Simulation summary

With band alignment in G0W0 (on r²SCAN's bands), we obtain for the (10-10) surface plane of wurtzite GaN (space group P6_3mc) an ionisation energy by G0W0 of 6.99 eV and an electron affinity by G0W0 of 3.42 eV. In experiments on it, the electron affinity is 4.06 eV ((10-10) face, scanning tunnelling spectroscopy in vacuum). In experiments on GaN (P63mc), the ionisation energy is 7.5 eV (p-type; sum of electron affinity and band gap).
Calculations on the (10-14) surface plane of SrGaGe (space group P6_3/mmc) with r²SCAN (remark: on (10−14), next to Ge and Sr) yield a barrier to splitting adsorbed H2 in r2SCAN of 0.53 eV, a barrier to splitting gaseous H2 in r2SCAN of 0.43 eV and a transition-state energy for splitting H2 in r2SCAN of 0.43 eV.